Calculated properties

- Ti3BC3 (P4/mmm): HISS calculated band gap 0.00 eV
- Ga2FeSi (P63/mmc): r2SCAN+rVV10+SOC density of states N(E) averaged over approximately EF ± 0.2 eV 0.358 states/eV per atom
- Pd2PtIn (P4/mmm): DFT-LDA density of states N(E) averaged over approximately EF ± 0.2 eV 0.788 states/eV per atom, mean carrier speed at the Fermi energy 3.711 10⁵ m/s
- TaW2Si6 (Fmmm): PET-OMAD-S (machine-learned potential) (remark: without LO-TO splitting) maximum zone-center phonon frequency (no LO-TO splitting) 402 cm-1
- AlP (aluminium phosphide) (P42/mnm), uniaxially strained by +3% along [001]: evGW@r2SCAN calculated band gap 2.37 eV [lab value: unstrained AlP (adamantine, F-43m): band gap 2.41 eV (300 K)]
- ordered AlP0.25As0.5Sb0.25 (I-42m), uniaxially strained by +1% along [100]: rMGGAC calculated band gap 1.92 eV
- CdPtW (P4/nmm), +3% biaxial strain parallel to (001): MACE-MPA-0 (machine-learned potential) wavenumber of the lowest-lying optical phonon at the Brillouin zone centre (negative if imaginary) -36.48 cm-1
- KFr2IBr2 (C2/m): r2SCAN meta-GGA ε∞ (isotropic average) 2.604, polarization-averaged long-wavelength refractive index 1.614
- In5AsSb4 (I-4m2): PET-OMAD-S (machine-learned potential) V/N 33.3 Å³ per atom
- YPd2Al (P63/mmc): r2SCAN meta-GGA density of states N(E) averaged over approximately EF ± 0.2 eV 0.548 states/eV per atom
- RbBrF2 (P63/mmc): PET-MAD-S 1.6 (machine-learned potential) (remark: without LO-TO splitting) maximum zone-center phonon frequency (no LO-TO splitting) 495 cm-1
- ordered MgNi2As1.5P0.5 (Amm2): DFT (PBEsol) density of states N(E) averaged over approximately EF ± 0.4 eV 0.449 states/eV per atom, highest zone-center phonon frequency of the computed cell 420.3 cm-1
- TlLi3 (Fm-3m): HSE06 hybrid DFT V/N 18.4 Å³ per atom [lab value: volume 18.55 Å³/atom (diffraction)]
- TiIrPtAu (Pmmm): vdW-DF3-opt1 calculated band gap 0.00 eV
- AlZnPS (R3m): DFT (PBEsol) (remark: without LO-TO splitting) maximum zone-center phonon frequency (no LO-TO splitting) 453 cm-1
- Al4V2Hf (I4/mmm): MS-PBEl calculated band gap 0.00 eV